{"compound": "Ni₃Co₃S₈", "space_group": "R3̄m, No. 166", "method": "HSE", "computed E_gap [eV]": 0.00}
{"compound": "CsCd2Cl5", "space_group": "Cmcm", "method": "HSE", "computed E_gap [eV]": 4.25}
{"compound": "CrVO₄", "space_group": "C2/m, No. 12", "lab value": "CrVO4 (Cmcm): optical gap = 2.62 eV (from a Tauc plot for direct transitions, at room temperature, by optical absorption, on a pressed polycrystalline pellet)", "method": "HSE", "computed E_gap [eV]": 2.37}
{"compound": "Rb₂Li₂SrF₇", "space_group": "C2/m, No. 12", "method": "HSE", "computed E_gap [eV]": 0.93}
{"compound": "K₂GdIrO₆", "space_group": "Fm3̄m, No. 225", "method": "HSE", "computed E_gap [eV]": 0.15}
{"compound": "NaSr₂AcS₄", "space_group": "P2/m, No. 10", "method": "r2SCAN+rVV10", "computed E_gap [eV]": 2.23}
{"compound": "Gd₃Fe₄AmO₁₂", "space_group": "Pm, No. 6", "method": "r2SCAN+U", "computed E_gap [eV]": 0.69}
{"compound": "Fe₂ZnC", "space_group": "R3̄m, No. 166", "method": "r²SCAN", "computed E_gap [eV]": 0.00}
{"compound": "Ca₄Ta₆O₁₉", "space_group": "I23, No. 197", "method": "HSE", "computed E_gap [eV]": 4.33}
{"compound": "BaFeAm₂S₅", "space_group": "I4/mcm, No. 140", "method": "HSE", "computed E_gap [eV]": 0.00}
{"compound": "Li₅AgCl₆", "space_group": "C2/m, No. 12", "method": "HSE", "computed E_gap [eV]": 5.24}
{"compound": "Pd7Ag3", "space_group": "C2/m", "method": "r²SCAN", "computed E_gap [eV]": 0.00}
{"compound": "KMnRhCl₆", "space_group": "P312, No. 149", "method": "HSE", "computed E_gap [eV]": 3.18}
{"compound": "La₂WO₆", "space_group": "P2₁/c, No. 14", "method": "r²SCAN", "computed E_gap [eV]": 3.50}
{"compound": "Ag₂Mo₂O₅(SeO₃)₂", "space_group": "C2/c, No. 15", "method": "HSE", "computed E_gap [eV]": 3.21}
{"compound": "Na₂Nb₄O₁₁", "space_group": "Cc, No. 9", "lab value": "Na2Nb4O11 (C2/c): band gap = 3.6 eV (powder)", "method": "HSE", "computed E_gap [eV]": 4.27}
{"compound": "RuOBrCl", "space_group": "Imm2, No. 44", "method": "HSE", "computed E_gap [eV]": 1.98}
{"compound": "MgMoFe₄", "space_group": "F4̄3m, No. 216", "method": "HSE", "computed E_gap [eV]": 0.00}
{"compound": "Be₃Mn₄Ge₃O₁₂Se", "space_group": "P4̄3n, No. 218", "method": "HSE", "computed E_gap [eV]": 3.89}
{"compound": "Rb₄CmF₁₀", "space_group": "P1̄, No. 2", "method": "r²SCAN", "computed E_gap [eV]": 0.29}
{"compound": "Ti₂TeS₂", "space_group": "P2₁/m, No. 11", "method": "HSE", "computed E_gap [eV]": 0.27}
{"compound": "NaSrTiF₆", "space_group": "P2₁2₁2₁, No. 19", "method": "r2SCAN+U", "computed E_gap [eV]": 2.14}
{"compound": "La₃BC₃", "space_group": "Cmcm, No. 63", "method": "HSE", "computed E_gap [eV]": 0.23}
{"compound": "La₃CuO₂Se₃", "space_group": "Pnma, No. 62", "method": "HSE", "computed E_gap [eV]": 1.53}